Formula; Symmetry; Functional; Remark; Magnetization M [μB per atom]; experiment
UZr2B6; P6/mmm; GGA-PBE; -; 0.00; -
lithium iron hafnium nitride LiFe₄HfN₅; Cm; r²SCAN; -; 0.00; -
Ti-Fe-Zn compound TiFe₂Zn; I4/mmm; r²SCAN; -; 0.94; -
Mn-Ni compound MnNi₃; R3̄m; r²SCAN; -; 1.38; MnNi3 (Cu3Au type, Pm-3m): saturation moment per atom = 1.1 μB (0 K, ordered state)
bismuth gallium aluminum oxide Bi₂GaAlO₆; Cm; r2SCAN+rVV10; -; 0.00; -
manganese iron chloride MnFeCl₄; R3̄m; r2SCAN+U+rVV10; the magnetic order is undecided; 0.17; -
Np3Ir3Ga8; C2/m; r²SCAN; -; 0.00; -
Pb2BiO6; P42/mnm; r²SCAN; -; 0.00; -
La-Al compound La₃Al; Pm3̄n; r²SCAN; -; 0.28; -
pentalithium aluminate (Li₅AlO₄); I4̄2m; r²SCAN; -; 0.00; -
Ce-Pt-Be compound CePt₂Be₄; P4₂/mnm; GGA-PBE; -; 0.00; -
BaAuIn3; I4mm; r²SCAN; -; 0.00; -
HgTi4TaF4; R3m; r2SCAN+rVV10; -; 0.00; -
Rh2CoSb; I4/mmm; r²SCAN; -; 0.55; saturation moment per atom = 0.65 μB (tetragonal D0_22 Heusler, single crystal, 2 K, magnetometry)
Ba-Hg-Tl compound BaHg₃Tl; I4̄m2; r²SCAN; -; 0.00; -
TaCBr; P3m1; r2SCAN+rVV10; -; 0.00; -
nickel hafnium oxide NiHf₂O₅; I4/m; GGA-PBE; -; 0.00; -
cesium lithium lead oxide Cs₂Li₂PbO₄; C2/m; r²SCAN; -; 0.00; -
FeO(OH); Pna21; r²SCAN; -; 0.00; -
potassium sodium chromium fluoride KNaCr₂F₆; P2₁; GGA-PBE; -; 0.80; -
Ti₃Pt₃Ge₂Si; P3m1; r²SCAN; -; 0.00; -
strontium disilicide (SrSi₂); P6/mmm; r²SCAN; -; 0.00; -
lutetium bismuth fluoride LuBiF₆; P6̄m2; HSE; -; 0.00; -
rubidium iron oxide Rb₃Fe₂O₆; Pm; r2SCAN+U; -; 0.09; -
rubidium neodymium telluride RbNdTe₂; R3̄m; r2SCAN+rVV10; 4f moments left out; 0.00; -
calcium zinc arsenide CaZn₂As₂; P3̄m1; HSE; -; 0.00; -
sodium platinum oxide Na₂PtO₂; Immm; GGA-PBE; -; 0.00; -
Sc-V-Os compound ScV₂Os; Fm3̄m; r²SCAN; -; 0.73; -
LuHBr₂; P6₃/mmc; GGA-PBE; -; 0.00; -
SrFe2O4; Cmc21; HSE; -; 0.00; -
cubic zirconium(IV) molybdate; P2₁3; r2SCAN+U; -; 0.00; -
sodium manganese vanadium fluoride NaMnVF₆; P4₂nm; r2SCAN+U; the magnetic order is undecided; 0.00; -